GGA-PBEsol predicts that rhombohedral In₂PAs (space group R3̄m) has an atomic volume of 27.1 A^3/atom.
r²SCAN gives orthorhombic Gd₄SnPTe₂ (space group Imma) (C2/m order with 62% unlike pairs) a magnetic moment per atom of 3.54 μB per atom.
B3LYP predicts that triclinic SrAg₂GeS₂Se₂ (space group P1) (-2% biaxial strain in the (010) plane) has a calculated band gap Eg of 1.56 eV.
GW (G0W0 from HSE06) gives tetragonal CsCdCl₂Br (space group P4/mmm) a calculated minimum direct band gap of 4.362 eV.
GGA-PBEsol predicts that Ni8PdAuSn2 (space group P-1) (at 5 GPa) has a DOS within ~0.4 eV of EF of 1.251 states/eV per atom.
PBEsol+DMFT predicts that tetragonal Ca₂CrO₄ (space group I4/mmm) (+3% shear strain between [110] and [001]) has a maximum PM-phase persistent d-shell moment of 1.726 μ_B, a max. instantaneous d moment of 2.269 μ_B and a quasiparticle mass renormalization of 3.469.
r²SCAN predicts that tetragonal RhNiCu₃Al₅ (space group P4mm) (+1% biaxial strain in the (100) plane) has an atomic volume of 12.8 A^3/atom.
GW (G0W0 from HSE06) predicts that trigonal Al₆P₃AsSb₂ (space group P3m1) (on the lattice of Ga6P3AsSb2) has a calculated minimum direct band gap of 1.704 eV.
GGA-PBEsol gives tetragonal LaPt₂GeSb (space group P4/nmm) an atomic volume of 20.6 A^3/atom.
PET-OMat-S (machine-learned potential) predicts that lithium niobate-type zinc metagermanate (-1.6% biaxial strain in the (11-20) plane) has an atomic volume of 9.7 A^3/atom.
HSE06+D3(BJ) gives orthorhombic CuC₂N₃ (copper(I) dicyanamide) (space group Cmcm) (remark: doubtful: it includes the strain energy of another functional's geometry) an enthalpy of formation of 0.38 eV per atom.
GGA-PBEsol predicts that CaIrO3 (space group P6322) (+0.5% biaxial strain in the (0001) plane) has an atomic volume of 13.5 A^3/atom. Experiment gives unstrained CaIrO3 (Cmcm) a volume of 11.30 Å³/atom (100 K, diffraction).
r²SCAN predicts that Sr4PdCu3 (space group Pmm2) has a DOS within ~0.2 eV of EF of 0.463 states/eV per atom.
TM predicts that orthorhombic CrCu₃ (space group Pmmn) (remark: not the ground state) has a magnetic moment per atom of 0.87 μB per atom.
r²SCAN gives Cr3NiP4 (space group P-1) (remark: not the ground state; doubtful: it includes the strain energy of another functional's geometry) an enthalpy of formation of -0.45 eV per atom.
DD-RSH-CAM predicts that monoclinic C₇H₆P₂ (space group P2₁) has a calculated band gap Eg of 4.27 eV.